When intermetallic CoAgAl2 (P4/mmm, tetragonal) is calculated with DFT (PBEsol), the formation energy is -0.4 eV per atom.

When a neutral Si vacancy (site 11 of 11) in GeSi11 (Cm) (36-atom cell, Ge-rich) is calculated with DFT (PBEsol) (remark: doubtful), the formation energy is 3.1 eV.

We ran DFT (PBE) on intermetallic NbW(010) surface (Cmme, orthorhombic) (4.5 Å thick) (remark: doubtful: it includes the strain energy of another functional's geometry) and found that its surface energy is 2.7 J/m².

When C-type Lu2Si2O7(110) surface (15.9 Å thick) is calculated with MACE-MPA-0 (machine-learned potential), the surface energy is 1.0 J/m².

When the (11-20) surface of tantalum arsenide (TaAs) (P-6m2, hexagonal) (10.1 Å thick) is calculated with DFT (PBEsol), the mean distance to the nearest neighbour is 2.580 Å, the distance between the film's outermost nuclei is 9.071 Å and the shortest distance between two atoms is 2.552 Å.

When ordered Zr0.5Ti0.5Si(010) surface (Pmc2_1, orthorhombic) (10.3 Å thick) is calculated with PW91, the work function is 3.8 eV.

When the (11-20) surface of Co3Si2 (P-6m2) (7.5 Å film) is calculated with DFT (PBEsol), the work function is 5.0 eV.

When ordered In0.25Ga0.75P0.25As0.5Sb0.25 (Pmm2, orthorhombic) is calculated with DFT (PBEsol), the density is 5.266 g/cm³, the mean distance to the nearest neighbour is 2.445 Å, the lattice constant a is 4.124 Å, the lattice constant b is 8.226 Å, the lattice constant c is 5.824 Å and the mean distance from In to its 4 nearest neighbours is 2.591 Å.

We ran DFT-LDA on tin sulfide (SnS) (Pnma, orthorhombic) and found that its volume is 23 Å³ per atom. As measured, it has a volume of 24.54 Å³/atom (diffraction).

When MnP-type CoAs is calculated with DFT-LDA, the density of states within about 0.2 eV of the Fermi level is 0.789 states/eV per atom and the largest spin moment on one atom is 0.000 μB.

We ran r2SCAN+rVV10 on TiSnS4 (Cm) and found that its density of states within about 0.4 eV of the Fermi level is 0.133 states/eV per atom.

When a neutral Ti monovacancy (V_Ti) (site 1 of 2) in lithium titanium sulfide (LiTi3S6) (P-3m1, trigonal) (relative to the pure elements, supercell of 30 atoms) is calculated with AM05 (remark: doubtful: it includes the strain energy of another functional's geometry), the formation energy is 7.6 eV.

We ran DFT (PBE) on Sc2CuGeN4(11-20) surface (P-6m2, hexagonal) (8.5 Å thick) and found that its calculated band gap is 0.0 eV.

When Au incorporated on the Mg sublattice (Au_Mg) in calcium magnesium hafnium phosphide (CaMgHf2P4) (P4/mmm, tetragonal) (1 out of 8) is calculated with rev-vdW-DF2, the density of states within about 0.4 eV of the Fermi level is 0.246 states/eV per atom.

When hexagonal ZnS(10-10) surface (6.6 Å thick) is calculated with PBE+D3, the electron affinity is 3.5 eV. As measured, ZnS (cubic, F-43m) has an electron affinity of 3.9 eV (298 K).

When ordered PdGe0.5Si0.5(100) surface (Pmn2_1, orthorhombic) (5.2 Å thick) is calculated with DFT (r2SCAN), the work function is 4.6 eV.

We ran PBE+D3(BJ) on I substituting for Te (site 2 of 4) in NbW3Se2S2Te4 (Pm) (25% I) (remark: doubtful: the average over energy may be far from the value at the Fermi level itself, and can even change the other way) and found that its density of states within about 0.4 eV of the Fermi level is 0.419 states/eV per atom.

When a neutral Tl vacancy in Pd5TlAs (P4/mmm) (28-atom cell, from the pure elements) is calculated with DFT-LDA (remark: doubtful: it includes the strain energy of another functional's geometry), the formation energy is 3.4 eV.

We ran DFT (PBE) on HfWO4 (P21) and found that its shortest distance between two atoms is 2.027 Å.

We ran DFT (r2SCAN) on the (001) surface of cobalt nickel silicide (CoNiSi4) (C2/m, monoclinic) (19.3 Å thick) and found that its density of states within about 0.2 eV of the Fermi level is 0.269 states/eV per atom.

When a neutral Sb monovacancy (V_Sb) in aluminum antimonide (AlSb) (I-4m2, tetragonal) (54-atom supercell at +1.6% (001) epitaxial strain) is calculated with DFT (PBEsol) (remark: doubtful), the net spin moment of the cell is 0.499 μB and the largest spin moment on one atom is 0.030 μB.

When Si incorporated on the Bi sublattice (Si_Bi) in bismuth titanium oxide (Bi2Ti4O11) (C2/m, monoclinic) (1 out of 4) is calculated with DFT (PBE), the lattice constant a is 14.93 Å, the lattice constant b is 3.755 Å, the lattice constant c is 10.28 Å, the mean distance from the doped site to its 5 nearest neighbours is 2.230 Å and the change in volume per atom is -0.133 %.

We ran DFT (PBEsol) on a neutral Sn interstitial in Sn4S5Se3 (Cm) (24-atom cell) and found that its largest shift of a host atom is 0.319 Å.

We ran optB88-vdW on a (001)-oriented film of intermetallic AuSn4 (ca. 10 Å thick, outermost tin exchanged for palladium) and found that its work function is 4.8 eV.

When ordered Mg0.5Cd0.5 (Amm2, orthorhombic) is calculated with DFT (r2SCAN), the calculated band gap is 0.0 eV.

We ran DFT (PBE) on Sb substituting for Ge (site 2 of 3) in Ge3Si3N8 (Pm) (1 in 6) and found that its lattice constant a is 8.115 Å, its lattice constant b is 3.031 Å, its lattice constant c is 7.941 Å and its mean distance from the doped site to its 4 nearest neighbours is 2.033 Å.

We ran r2SCAN+rVV10 on a neutral Se-on-Mo antisite (site 1 of 3) in WMo3Se8 (Pmm2) (24-atom cell, from the pure elements) and found that its formation energy is 5.5 eV.

We ran BLYP on P incorporated on the Ge sublattice (P_Ge) in Si4GeC3 (P-43m, cubic) (1 out of 4) and found that its density of states within about 0.4 eV of the Fermi level is 0.045 states/eV per atom.

We ran DFT (r2SCAN) on α-PbF2(001) surface (Pnma, orthorhombic) (7.6 Å thick) and found that its surface energy is 0.3 J/m².

When Ta2MoCN2(010) surface (Amm2, orthorhombic) (9.1 Å thick) is calculated with DFT (r2SCAN), the calculated band gap is 0.0 eV.

When Pt3S2Se4 (P3m1, trigonal) is calculated with DFT (PBE), the density of states within about 0.4 eV of the Fermi level is 0.213 states/eV per atom.

We ran HSE06@PBE on ordered CsAuBr1.5Cl1.5(110) surface (Fmm2, orthorhombic) (4.0 Å thick) (remark: doubtful: the k-mesh, or the interpolation on it, may be too coarse) and found that its ionization potential is 6.9 eV.